With r2SCAN+U, we obtain for tetragonal K2CoV2O7 [P-42_1m] a volume of 16.6 Å³/atom.
With r²SCAN, we obtain for monoclinic CaMoO4 [C2/m] a volume of 16.7 Å³/atom. When CaMoO4 (I41/a) is measured, the volume is 12.98 Å³/atom (diffraction).
With r²SCAN, we obtain for PrZr2F11 [Ibam] a volume of 15.5 Å³/atom. Experiment gives PrZr2F11 (Ibam) a volume of 15.02 Å³/atom (293 K, diffraction).
With r²SCAN, we obtain for monoclinic B13N2 [C2/m] a volume of 7.1 Å³/atom. When B13N2 (R-3m) is measured, the volume is 7.00 Å³/atom (297 K, diffraction).
With r2SCAN+rVV10, we obtain for tetragonal YAgTe2 [P-42_1m] a volume of 29.3 Å³/atom.
Calculations on BaSr2Cr2O8 [C2] with r2SCAN+U yield a volume of 14.3 Å³/atom.
Calculations on Gd2GeO5 [C2/c] with r²SCAN yield a volume of 14.6 Å³/atom.
Calculations on tetragonal ThOSe [P4/nmm] with r²SCAN yield a volume of 19.2 Å³/atom. Experimentally, ThOSe (P4/nmm) has a volume of 19.10 Å³/atom (diffraction).
With r²SCAN, we obtain for orthorhombic Ti3GeO8 [C222] a volume of 11.2 Å³/atom.
With r²SCAN, we obtain for rhombohedral Ba3Ir2O9 [R-3c] a volume of 14.6 Å³/atom.
With r²SCAN, we obtain for SrZn2O3 [Immm] a volume of 12.3 Å³/atom.
Calculations on alpha-TaO(PO4) with r²SCAN yield a volume of 11.9 Å³/atom. When TaO(PO4) (P21/c) is measured, the volume is 14.08 Å³/atom (diffraction).
With r2SCAN+rVV10, we obtain for tetragonal Cu2InGaTe4 [I-4] a volume of 28.3 Å³/atom.
Calculations on orthorhombic NaCN2H [Pbcm] with r²SCAN yield a volume of 11.6 Å³/atom. When NaCN2H (Pbcm) is measured, the volume is 11.86 Å³/atom (diffraction).
With r²SCAN, we obtain for triclinic LaCuW2O8 [P-1] a volume of 13.6 Å³/atom. As measured, it has a volume of 13.50 Å³/atom (diffraction).
Calculations on Ca2MoO5 [C2] with r²SCAN yield a volume of 15.0 Å³/atom.